Calculated properties

1. MnI2 (P-3m1): r2SCAN+rVV10 spin moment of Mn 4.54 μB; vs experimental value: ordered moment 4.6 μB (trigonal, for Mn, 1.3 K)
2. monoclinic WAl4 (Cm): PET-MAD (a learned potential that was trained on r2SCAN), at its own relaxed structure and not DFT's volume 16 Å³/atom
3. fluorite-type lutetium dihydride (Fm-3m): BEEF-vdW formation energy -0.6 eV/atom; vs experimental value: formation enthalpy -49.5 kcal/mol (from dissociation pressures)
4. Na2IrO3 (C2/m): PBE0 formation energy -1.2 eV/atom
5. Sr2PbO4-type dicadmium stannate: MS2 volume 13 Å³/atom; vs experimental value: volume 12.51 Å³/atom (diffraction)
6. Magnéli phase tetravanadium heptoxide: RPBE net magnetic moment 0.5 μB/atom
7. cubic Cd4As2Br3 (Pa-3), on the r2SCAN+rVV10 structure: G₀W₀@r2SCAN, plus r2SCAN's shift by spin-orbit coupling calculated band gap 2.1 eV
8. zinc blende silver monoiodide: hybrid DFT (HSE06) (remark: of the electrons alone, at long wavelengths) refractive index 2.07, birefringence 0.000; vs experimental value: refractive index 2.22 (sphalerite, at 589 nm); AgI (iodyrite, P63mc): size of the birefringence 0.01 (single crystal, at 589 nm)
9. monoclinic Bi2Hg3S2Cl8 (C2/m): optB88-vdW calculated band gap 2.8 eV; vs experimental value: optical gap 3.26 eV (at an unstated temperature, by optical measurement)
10. D022 tantalum trialuminide: vdW-DF3-opt2 formation energy -0.3 eV/atom; vs experimental value: formation enthalpy -26.1 kcal/mol (298 K)
11. orthorhombic Cs2HgSn3Se8 (P212121): BEEF-vdW formation energy -0.6 eV/atom
12. orthorhombic diiridium trisulfide (Ir2S3) (Pbcn): AM05 calculated least direct gap 0.88 eV